Computed values

When CSi₂O₆ [C2] is calculated with HSE06@PBE, the theoretical max. energy gap near E_F is 8.254 eV and the theoretical ε(lowest unoccupied) − ε(highest occupied) is 8.254 eV. When rhombohedral Bi (0001) [R-3m] (film thickness 7.7 Å) is calculated with DFT (PBE) (remark: doubtful: the k-mesh, or the interpolation on it, may be too coarse), the mean density of states in a window of roughly ±0.2 eV centred on E_F is 0.115 states/eV per atom. We ran PBE0@PBE on a sheet of beta-MgCl2 [P-3m1] (1 layer) and found that its theoretical VBM–CBM gap is 8.19 eV. Experiment gives bulk MgCl2 (R-3m) a band gap of 7.5 eV (estimated from Cl K X-ray emission and absorption spectra). When Co₂C (100) [Pnnm] (film thickness 8.6 Å) is calculated with WC (remark: doubtful: it includes the strain energy of another functional's geometry), the γ_surf is 2.80 J m⁻². We ran HSEsol on rhombohedral Al₄C₃ (11-20) (film thickness 8.3 Å) and found that its theoretical VBM–CBM gap is 1.66 eV. As measured, bulk Al4C3 (R-3m) has a band gap of 3.0 eV (approximate value). We ran DFT (r2SCAN) on an ultrathin sheet of Pt₃Se₄S₂ (remark: doubtful: it includes the strain energy of another functional's geometry) and found that its enthalpy of mixing from the two-dimensional end members PtSe₂ and PtS₂ of the same structure type is 3.841 meV per atom. We ran rev-vdW-DF2 on Al substituting for Ge (site 3 of 4) in Ge4SSe3 [Pm] (1 in 16) (remark: doubtful) and found that its net spin magnetic moment per cell is 0.109 μ_B and its largest single-site spin moment (m_max) is 0.014 μ_B. When a neutral Ti-on-Ta antisite defect in TaTiSi₄ [F222] (36 atoms per supercell) is calculated with DFT (PBEsol), the mean radial shift ⟨Δr⟩ of the defect's first neighbours (negative if inward) is -0.026 Å and the max. displacement of host atoms is 0.049 Å. When HfZrO4 [Pmmn] is calculated with DFT (PBE), the unit-cell edge length a is 3.612 Å, the b-axis lattice constant is 3.612 Å, the c-axis length is 10.52 Å, the ρ is 8.073 g/cm³, the ⟨d_NN⟩ is 2.076 Å and the minimum nearest-neighbour distance is 2.073 Å. We ran DFT (PBEsol) on a sheet of SnSe2 (under +1.5% of biaxial strain in its plane) and found that its unit-cell edge length a is 3.855 Å and its thickness d from the bottommost to the topmost atom is 3.135 Å. When zinc-blende GaAs [F-43m] is calculated with AM05, the volume per atom is 23.3 Å³ per atom. Measurements on it find a volume of 22.59 Å³/atom (diffraction). We ran BLYP on half-Heusler NiScSb (110) [F-43m] (film thickness 10.7 Å) (remark: doubtful: it includes the strain energy of another functional's geometry) and found that its γ_surf is 1.00 J m⁻². When an ultrathin sheet of BiSbTe₃ [P2/m] (1-layer slab) is calculated with DFT-LDA, the EA is 4.32 eV. When a film with its surfaces parallel to the (110) planes of Al (about 10 Å thick, with copper in place of the outermost aluminum) is calculated with DFT-LDA, the workfunction is 4.61 eV. When the (10-10) surface of Sr2MgH6 [P-3m1] (18.7 Å film) is calculated with DFT (PBEsol), the EA is 1.16 eV. When the (001) surface of alpha-cristobalite GeO2 [P41212] (10.8 Å film) is calculated with DFT (r2SCAN), the ⟨d_NN⟩ is 1.718 Å, the slab thickness d between the centres of the outermost atoms is 9.933 Å and the minimum nearest-neighbour distance is 1.624 Å. When a sheet of 1T-PtSe2 [P-3m1] (3 layers) is calculated with vdW-DF-cx, the workfunction is 4.80 eV. When a film with its surfaces parallel to the (110) planes of PtCo (about 11 Å thick, with aluminum in place of the outermost platinum) is calculated with DFT (PBE) (remark: doubtful), the spin polarisation in the vicinity of the Fermi level is -70.51 %. We ran rev-vdW-DF2 on ordered GeS₀.₂₅Se₀.₂₅Te₀.₅ [Pm] and found that its mean interlayer spacing ⟨d⟩ is 11.39 Å. We ran PET-OMat-S+D3(BJ) (machine-learned potential) on a neutral S-site vacancy (site 5 of 7) in ordered WS₁.₇₅Se₀.₂₅ [P3m1] (supercell size: 48 atoms, reference: pure elements) and found that its ΔE_f is 3.63 eV. We ran DFT-LDA on Al₄CuAu (110) [Cmme] (film thickness 4.4 Å) (remark: doubtful: it includes the strain energy of another functional's geometry) and found that its γ_surf is 1.21 J m⁻². We ran revTPSS on W substituting for Nb (next to 3 C and 3 N) in Nb3CN2 [P-6m2] (1 in 12) (remark: doubtful: it includes the strain energy of another functional's geometry) and found that its substitutional energy is 0.61 eV. We ran hybrid DFT (HSE06) on B20 RuGe (001) [P2₁3] (film thickness 9.8 Å) and found that its theoretical VBM–CBM gap is 0.00 eV. When bulk RuGe (B20 cubic, P213) is measured, the band gap is 0.15 eV (ceramic, electrical resistivity). When Ti₂HfN₃ [P-3m1] is calculated with DFT-LDA, the mean density of states in a window of roughly ±0.2 eV centred on E_F is 0.346 states/eV per atom. When SnSiGeO₆ [P1] is calculated with vdW-DF, the volume per atom is 14.9 Å³ per atom. We ran PBE+D3(BJ) on I at the S position in Janus PtSSe [P3m1] (1 of 9 replaced) and found that its unit-cell edge length a is 3.692 Å, its c-axis length is 4.967 Å, its average bond length at the dopant site (3 nearest neighbors) is 2.691 Å and its per-atom volume change ΔV/V_0 is 6.183 %. When VTiHf₂Si₈ [Cm] is calculated with DFT (PBEsol), the mean interatomic distance between hafnium and its 10 nearest neighbouring atoms is 2.718 Å. We ran PBE+D3(BJ) on a sheet of WMoSe3Te [P2/m] (1 layer) and found that its cleavage energy E_cl is 0.57 J m⁻². We ran DFT (PBE) on InTi (110) [P4/mmm] (film thickness 8.4 Å) and found that its mean density of states in a window of roughly ±0.2 eV centred on E_F is 1.229 states/eV per atom. We ran DFT (PBEsol) on Ti₂CN (110) [P4/mmm] (film thickness 6.4 Å) and found that its mean density of states in a window of roughly ±0.2 eV centred on E_F is 0.309 states/eV per atom. We ran DFT (r2SCAN) on TiScBi₂O₆ [R3] (remark: doubtful: it includes the strain energy of another functional's geometry) and found that its enthalpy of formation is -2.38 eV/atom. When the (010) surface of MgCd2SeTe2 [Cm] (11.2 Å film) is calculated with DFT (r2SCAN), the EA is 3.73 eV.